formula, space group, system, theory, bulk modulus B_0 [GPa], expt.
AlBNAs, R3m, -2% uniaxial strain parallel to [0001], PBEsol, 162, -
RbAg3Cl4, Pm-3m, -, LDA, 49, -
Zr2TaNbN4, P-6m2, -, MACE-MPA-0 (machine-learned potential), 301, -
calcite-type aluminum orthoborate, R-3c, -, PET-OMat-S (machine-learned potential), 200, bulk modulus 207.2 GPa (synchrotron powder XRD in a diamond anvil cell at room temperature)
AlBP2, R3m, -1.5% biaxial strain parallel to (11-20), PBEsol, 118, -
RuNbCN, R3m, -, PBEsol, 270, -
Ti3W3Al2, R32, -, EAM (force field), 180, -
AlB2-type zirconium diboride, -, pressure: 2.5 GPa, PET-OMAD-S (machine-learned potential), 227, "ZrB2 (AlB2 type, P6/mmm) at ambient pressure: bulk modulus 215 GPa"
KH, Fm-3m, -, LDA, 18, "bulk modulus 15.6 GPa (powder, high-pressure X-ray diffraction)"
Cd2ZnS3, P3m1, -, PBEsol, 65, -
cubic gallium arsenide, -, -3% biaxial strain parallel to (001), PBEsol, 81, unstrained GaAs (F-43m): bulk modulus 74.8 GPa
CoRuAl2, P4/mmm, "(1,1) superlattice", PBE, 189, -
TiNbMoRu, F-43m, -, SevenNet-0 (machine-learned potential), 214, -
cubic rhenium trioxide, Pm-3m, pressure: 10 GPa, PBEsol, 304, ReO3 (Pm-3m) at ambient pressure: bulk modulus 211 GPa (from measured elastic constants)
cubic Laves phase CaPd2, -, -, PBEsol, 109, -
Sr2PdO3, Immm, -, PBEsol, 110, -